Calculated properties

Within PBE+D3, a sheet of Bi2Sb2Se3Te3 (space group C2/m) (2 layers) is found to have an energy of cleavage of 0.4 J/m².
Within PBE, the (001) surface of β-ZnP2 (space group P21/c) (7.4 Å film) is found to have a conduction band minimum below the vacuum level of 4.8 eV.
The (111) surface of Cu2O (space group Pn-3m) (9.8 Å film) was studied in PBEsol, where its IP equals 4.9 eV. Experimentally, it has an ionisation energy of 5.62 eV (cuprite, simple cubic, (111) face, 300 K, photoemission with 6 eV laser light).
Within PBE+D3(BJ), ZrSeTe (space group P3m1) is found to have a DOS within ~0.2 eV of E<sub>F</sub> of 0.266 states/eV per atom.
Within PBE, a (10-10) film of iron monosilicide (FeSi) (ca. 7 Å thick, outermost silicon exchanged for lead) is found to have an avg. NN distance r<sub>NN</sub> of 2.395 Å, a height difference Δz between the highest and lowest atoms of 8.150 Å and a distance from a substituent to the closest unsubstituted atom of the slab of 2.839 Å.
Within WC, Mg2CdZn3O6 (space group P31m) (remark: doubtful: it includes the strain energy of another functional's geometry) is found to have an excess enthalpy over a mechanical mixture of P3m1 CdZnO<sub>2</sub> and P3m1 MgZnO<sub>2</sub> of -10.56 meV/atom.
beta-diplatinum silicide was studied in r2SCAN+rVV10 (remark: doubtful: it includes the strain energy of another functional's geometry), where its formation enthalpy equals -0.6 eV/atom. Measurements on Pt2Si (I4/mmm) find a formation enthalpy of -190 kJ/mol (298.15 K, calorimetry).
A neutral Mo vacancy (site 2 of 2) in WMoN2 (space group P3m1) (32-atom cell) was studied in PBE, where its DOS within ~0.4 eV of E<sub>F</sub> equals 0.370 states/eV per atom.
Within PBEsol, TaMo<sub>3</sub> (space group Fm-3m) is found to have an average volume per atom of 16 Å³/atom.
zirconium diboride (ZrB<sub>2</sub>) (space group Cmmm) was studied in PBE (remark: doubtful), where its c-axis length equals 3.535 Å.
Ga substituting for Sn (Ga<sub>Sn</sub>) (site 1 of 2) in Ag<sub>2</sub>CuSn (space group Pmm2) (25% Ga substitution) was studied in PBE, where its cell parameter a equals 4.646 Å, its cell length b equals 5.953 Å, its c-axis length equals 5.047 Å, its mean dopant–neighbour distance over the 12 closest atoms equals 2.853 Å and its ΔV/V (per-atom volumes) equals -2.595 %.
Within r²SCAN, the (11-20) surface of 4H-ZnS (space group P63mc) (5.7 Å film) is found to have an IP of 6.4 eV. Measurements on ZnS (phase not stated) find an ionisation energy of 7.5 eV.
Within HSE06, a (110)-oriented surface of diaspore (HAlO<sub>2</sub>) (4.1 Å thick layer) is found to have an IP of 7.8 eV.
Within PBEsol, P substituting for Si (site 1 of 4) in TaSi4C5 (space group P3m1) (1 in 16) (remark: doubtful: the average over energy may be far from the value at the Fermi level itself, and can even change the other way) is found to have a DOS within ~0.4 eV of E<sub>F</sub> of 0.211 states/eV per atom.
chalcopyrite silver indium telluride was studied in PBE, where its cell parameter a equals 6.568 Å, its c-axis length equals 13.00 Å, its mass density equals 5.662 g/cm^3, its avg. NN distance r<sub>NN</sub> equals 2.823 Å and its minimum atomic pair distance r<sub>min</sub> equals 2.812 Å. In the lab, it shows a = 6.42, c = 12.59 Å (chalcopyrite, 298 K) and a density of 6.12 g/cm³ (chalcopyrite, X-ray).
In<sub>3</sub>Al<sub>3</sub>P<sub>3</sub>SbAs<sub>2</sub> (space group P31m) was studied in PBE, where its compression modulus equals 58 GPa.